DFT results

Al₅Co₂MnPtCu in Pm / PET-OMat-S (machine-learned potential) / bulk modulus: 135 GPa
LaH2F in P6/mmm / DFT (PBEsol) / bulk modulus: 60 GPa
Ba₃ZrNb₂O₉ (barium zirconium niobium oxide) in Cmmm / SevenNet-0 (machine-learned potential) / bulk modulus: 155 GPa
LiBiO3 in R32 / SevenNet-l3i5 (machine-learned potential) / bulk modulus: 89 GPa
ScInGa₂O₆ (scandium indium gallium oxide) in P3̄m1 / DFT (PBEsol) / bulk modulus: 191 GPa
FeCoNi2 in Pmm2 / PET-OMat-S (machine-learned potential) / bulk modulus: 170 GPa
wurtzite zinc(II) sulfide / PET-MAD-S 1.6 (machine-learned potential) / bulk modulus: 75 GPa; vs lab value: bulk modulus 76.4 GPa (single crystal)
ordered W₀.₅Mo₀.₅SSe in P6̄m2 / MACE-MPA-0+D3(BJ) (machine-learned potential) / bulk modulus: 54 GPa
SrPbO₂ (strontium lead oxide) in P4/mmm / DFT (PBE) / bulk modulus: 87 GPa
intermetallic IrAl₂ in P4/mmm / DFT (PBEsol) / bulk modulus: 156 GPa
ordered Ge₀.₂Si₀.₈C in I4̄ / DFT (PBEsol) / bulk modulus: 214 GPa
strontium nitride fluoride in R3̄m / SevenNet-0 (machine-learned potential) / bulk modulus: 56 GPa